Computed values

BrClCs₂ (P4/mmm); GGA-PBEsol; low-frequency dielectric constant: 8.2
double perovskite Ba₂O₆WZn, uniaxial strain ∥ [110]: +2.4%; GGA-PBEsol; low-frequency dielectric constant: 36.1; vs experiment: unstrained Ba2O6WZn (Fm-3m): static permittivity 28.1 (ceramic, at 8 GHz, sintered at 1340 C)
wurtzite AlN (P63mc); r²SCAN+D3(BJ)-ATM; low-frequency dielectric constant: 8.1; vs experiment: static permittivity 8.8 (298 K)
Cl₂Sr (P4₂/mnm); r²SCAN; low-frequency dielectric constant: 6.5; vs experiment: Cl2Sr (Fm-3m): static permittivity 9.19 (298 K)
Al₂AsP (P3m1), uniaxial strain ∥ [0001]: -0.8%; GGA-PBEsol; low-frequency dielectric constant: 11.1
ClHNa₂ (R3̄m), -2.4% biaxial strain parallel to (0001); GGA-PBEsol; low-frequency dielectric constant: 8.0
H₃Li₂Na (P3̄m1), uniaxial strain ∥ [112̄0]: -1%; GGA-PBEsol; low-frequency dielectric constant: 12.3
Ga₃InS₂Se₂ (P3m1), P = 3 GPa; PBE+D3(BJ) (remark: doubtful); low-frequency dielectric constant: 10.3
CdMg₂S₄Zn (Pm), lattice parameters set to Mg₂CdZnSe₄ values; GGA-PBE; low-frequency dielectric constant: 10.9
CdMgTe₂ (R3m); GGA-PBEsol (remark: doubtful); low-frequency dielectric constant: 9.6
MgZnSe2 (R3m), at 4.5 GPa; GGA-PBEsol; low-frequency dielectric constant: 8.2
O₄PbSr₂ (Pbam); GGA-PBEsol; low-frequency dielectric constant: 14.0
Na2O (Fm-3m), -2.4% uniaxial strain along [111]; GGA-PBE; low-frequency dielectric constant: 7.4; vs experiment: unstrained Na2O (Fm-3m): static permittivity 15 (at 450 MHz)
Be₂S₄SeZn₃ (R3m); r²SCAN; low-frequency dielectric constant: 8.4
alpha-ClCs (Pm3̄m), P = 1 GPa; GGA-PBEsol; low-frequency dielectric constant: 7.3; vs experiment: ClCs (Pm-3m) at ambient pressure: static permittivity 7.2
rutile HfO₂ (P4₂/mnm); DFT-LDA; low-frequency dielectric constant: 25.1; vs experiment: HfO2 (phase not stated): static permittivity 24
BrTl (F4̄3m), lattice parameters set to TlCl values; GGA-PBE; low-frequency dielectric constant: 5.8; vs experiment: unstrained BrTl (CsCl type, Pm-3m): static permittivity 30 (at 0.5-1 MHz)
Sr2HfSnO6 (I4/m); GGA-PBEsol; low-frequency dielectric constant: 23.8
BaO₆SrTiZr (F4̄3m), P = 5 GPa; GGA-PBEsol; low-frequency dielectric constant: 102.5
matlockite-type ClFSr (P4/nmm), -1.2% biaxial strain parallel to (001); GGA-PBEsol; low-frequency dielectric constant: 8.3; vs experiment: unstrained ClFSr (P4/nmm): static permittivity 7 (along c)
Se₂Si (Ibam), -1.5% biaxial strain parallel to (100); PBE+D3(BJ); low-frequency dielectric constant: 7.2
defect chalcopyrite Al₂HgSe₄ (I4̄), -1.5% biaxial strain parallel to (110); GGA-PBEsol; low-frequency dielectric constant: 11.4
Mg₂O₄Sn (Pbam); GGA-PBE; low-frequency dielectric constant: 11.1; vs experiment: Mg2O4Sn (alloy, Fd-3m): static permittivity 7.6 (microwave cavity)
cubic perovskite BaO₃Zr; GGA-PBE; low-frequency dielectric constant: 66.7; vs experiment: static permittivity 43 (ceramic, at 1 MHz)